{"compound": "AlGaNAs", "space_group": "Pmn2_1, No. 31", "method": "optB88-vdW", "remark": "doubtful: it includes the strain energy of another functional's geometry", "energy of formation [eV per atom]": -0.63}
{"compound": "AlZn2Sc3Mg3", "space_group": "P-62m, No. 189", "method": "DFT (LDA)", "volume [Å³ per atom]": 18.8}
{"compound": "Ru7Ti", "space_group": "Fmm2, No. 42", "method": "r2SCAN+D3(BJ)", "volume [Å³ per atom]": 13.5}
{"compound": "ZnCdSSe", "space_group": "Cm", "system": "at 0.5 GPa", "method": "vdW-DF", "volume [Å³ per atom]": 26.4}
{"compound": "TaVPt2Al2", "space_group": "P-4m2", "method": "DFT (r2SCAN)", "volume [Å³ per atom]": 17.6}
{"compound": "trirutile Ta2MgO6", "system": "-0.8% [110] uniaxial strain", "method": "rMS-RPBEl", "energy relative to the unstrained cell [meV/atom]": 0.910, "uniaxial stress, positive in tension [GPa]": -2.774}
{"compound": "HgGeS", "space_group": "P3m1", "system": "-2.4% biaxial strain in the (0001) plane", "method": "optB86b-vdW", "calculated band gap [eV]": 0.62}
{"compound": "BaLi2Na2P2", "space_group": "R-3m, No. 166", "method": "hybrid DFT (HSE06)", "elastic Debye temperature [K]": 369.9}
{"compound": "PbSnCu4S6", "space_group": "Cm, No. 8", "method": "PET-OMat-S (machine-learned potential)", "bulk modulus [GPa]": 61}
{"compound": "Rh2Ti2La", "space_group": "Fmmm, No. 69", "method": "hybrid DFT (HSE06)", "volume [Å³ per atom]": 19.8}
{"compound": "In2La3Si", "space_group": "P-3m1, No. 164", "method": "MACE-MPA-0 (machine-learned potential)", "remark": "without LO-TO splitting", "top optical phonon [cm⁻¹]": 203}
{"compound": "rhombohedral FeBiO3", "space_group": "R3c, No. 161", "system": "ε_biax = -2% in the (10-10) plane", "method": "r2SCAN+rVV10", "volume [Å³ per atom]": 12.0, "experiment": "unstrained FeBiO3 (R3c): volume 12.46 Å³/atom (298 K, diffraction)"}
{"compound": "Ag2Al2TeS3", "space_group": "C2", "method": "DFT (r2SCAN)", "mean electron mass [electron masses]": 0.23}
{"compound": "CdSiN2", "space_group": "I-42d", "system": "at 20 GPa", "method": "r2SCAN+D3(BJ)-ATM", "lowest optical phonon at the zone centre (negative if imaginary) [cm⁻¹]": 135.0, "mean electronic relative permittivity": 5.139, "long-wavelength refractive index (mean over directions)": 2.267, "birefringence (extraordinary less ordinary index)": -0.057}
{"compound": "PbCaSr2Te4", "space_group": "P2/m, No. 10", "method": "BEEF-vdW", "shear modulus (Hill average) [GPa]": 20.34, "Young's modulus (Hill average) [GPa]": 50.61, "Poisson's ratio (Hill average)": 0.244, "longitudinal speed of sound in a polycrystal [km/s]": 3.394, "transverse speed of sound in a polycrystal [km/s]": 1.974}
{"compound": "Mn2Pb2S3Te", "space_group": "Pm, No. 6", "method": "PBEsol+SOC", "largest spin moment on one atom [μB]": 4.046, "largest orbital moment on one atom, in size [μB]": 0.021}